Computed values

According to r2SCAN+U, Sr2CoTeO6 (No. 148) has a largest atomic moment of 2.61 μB, a magnetisation of 0.00 T and a lead of parallel spins over the best other order of -15 meV per magnetic atom. As measured, Sr2CoTeO6 (P21/c) has an ordered moment of 2.15 μB (for Co, at 2.9 K, by neutron diffraction, on a powder).
According to r²SCAN, Li2Ni2N (No. 123) has a formation energy of -0.27 eV per atom.
According to r²SCAN, SrMgPd (Pnma) has a shear modulus of 21 GPa and a Young's modulus of 55 GPa.
According to r2SCAN+rVV10, Cd3BeTe4 (No. 121) has a calculated least direct gap of 1.68 eV.
At the r2SCAN+rVV10 level, KTbCdTe3 (No. 63) (remark: 4f levels left out) shows a calculated band gap of 1.75 eV.
At the r2SCAN+rVV10 level, ordered ZnTe0.25S0.75 (No. 31) shows a lattice thermal conductivity in its best direction at 300 K by the Boltzmann equation in r2SCAN of 17.49 W/(m K).
According to r2SCANh, ilmenite-type MgSnO3 (R-3) has an electronic permittivity of 3.43, a lowest optical vibration at Γ of 163 cm⁻¹ and a highest vibration at Γ, with the longitudinal shift of 709 cm⁻¹.
According to r2SCAN+rVV10, Ag2HgSiTe4(102) surface (No. 121) has a surface energy of 0.37 J/m².
According to HSE, ordered Hg0.2Cd0.8Te (No. 160) has a calculated band gap of 0.98 eV. Experiment gives Hg0.2Cd0.8Te (alloy, F-43m) a band gap of 1.05 eV (300 K, optical transmission).
According to HSE, LuBi2O4Cl (No. 123) has a calculated band gap of 2.44 eV.
According to r²SCAN, the (101) surface of BaPdSn3 (I4mm) has a surface energy of 0.72 J/m².
At the r²SCAN level, ScHf2C3 (No. 164) shows a bulk modulus of 211 GPa.
According to r2SCAN+rVV10, chalcopyrite MgGeP2 has a lattice thermal conductivity in its best direction at 300 K by the Boltzmann equation in r2SCAN of 24.87 W/(m K).
At the r2SCAN+rVV10 level, CoSeCl (No. 12) shows a formation energy of -0.65 eV per atom.
According to GGA-PBEsol, HgCd2 (No. 139) has a formation energy of -0.02 eV per atom.
At the r²SCAN level, the (001) surface of Ni6GaAs (P4/mmm) shows a work function of 4.29 eV.
At the r2SCAN+U+rVV10 level, alpha-MgSO4 shows a volume of 10.8 Å³ per atom. Experiment gives it a volume of 10.96 Å³/atom (4 K, diffraction).
At the r²SCAN level, BaZr2O5 (C2/m) shows a volume of 15.2 Å³ per atom.
At the GGA-PBEsol level, NiAs-type TiS(20-21) surface shows a work function of 3.42 eV.
According to an independent-particle absorption spectrum (r2SCAN, shifted to HSE06's gap), Ca3(BO3)2 (No. 167) (gap: HSE06, wavelength: 589, thickness: 500) has a calculated height of the onset of absorption above the band gap of 0.75 eV, a refractive index at 589 nm of 1.73 and a birefringence at 589 nm of 0.094.
According to r²SCAN, α2-Ti3Al(10-10) surface has a work function of 3.48 eV.
According to HSE, Ga4SnSb2Te (No. 82) has a volume of 29.5 Å³ per atom.
According to GGA-PBEsol, Zr5N6 (C2/m) has a volume of 12.6 Å³ per atom.
According to r²SCAN, Ni2Zn3Si (No. 227) has a root-mean-square Fermi velocity of 6.12 10⁵ m/s, a plasma frequency along a of 4.85 eV, a plasma frequency along b of 4.85 eV and a plasma frequency along c of 4.85 eV.